HSE run on Pd3Si2 [R-3m] finished: calculated Eg = 0.0 eV
HSE run on FeSi4 [Fmmm] finished: calculated Eg = 0.0 eV
B3PW91 run on Cu2SrO2 [I41/amd], +1.5% biaxial strain parallel to (001) finished: calculated Eg = 3.7 eV; vs observed: Cu2SrO2 (I41/amd): optical gap 3.34 eV (at an unstated temperature, by spectroscopic ellipsometry, on a polycrystal)
HSE run on WTa2B2 [P4/mbm] finished: calculated Eg = 0.0 eV
HSEsol run on FeNi4Ge3 [P4/mmm] finished: calculated Eg = 0.0 eV
r²SCAN+D3(BJ) run on BSi2As [I-42d], +0.75% biaxial strain in the (001) plane finished: calculated Eg = 0.2 eV
HSE run on ordered KTa0.5Nb0.5O3 [R3m] finished: calculated Eg = 3.2 eV; vs observed: KTa0.5Nb0.5O3 (alloy): band gap 3.6 eV
GW (G0W0@PBE) run on Mg2FeH6 [Fm-3m] finished: calculated Eg = 2.9 eV
DD-r²SCANH run on Al2GaP2Sb [I-4m2], +3% biaxial strain parallel to (001), zero out-of-plane strain finished: calculated Eg = 1.8 eV
WC run on AlCo2Ni [P4/mmm] finished: calculated Eg = 0.0 eV
SCAN run on TaSi2 [Fddd], shear strain of +2.25% between the [100] and [001] directions finished: calculated Eg = 0.0 eV; vs observed: unstrained TaSi2 (P6222): band gap 0 eV (a metal, no gap)
HISS run on ScNb2Mg [P4/mmm] finished: calculated Eg = 0.0 eV
HSE run on MgAs2 [I4122], in the CdAs2 lattice finished: calculated Eg = 1.4 eV
GGA-PBEsol run on Al3Cu [P21/m], in the AgAl3 lattice finished: calculated Eg = 0.0 eV
HISS run on Sn2Pb3MgTe6 [C2/m], under an applied pressure of 4 GPa finished: calculated Eg = 0.8 eV
r²SCAN run on HfSSe [P3m1] finished: calculated Eg = 0.7 eV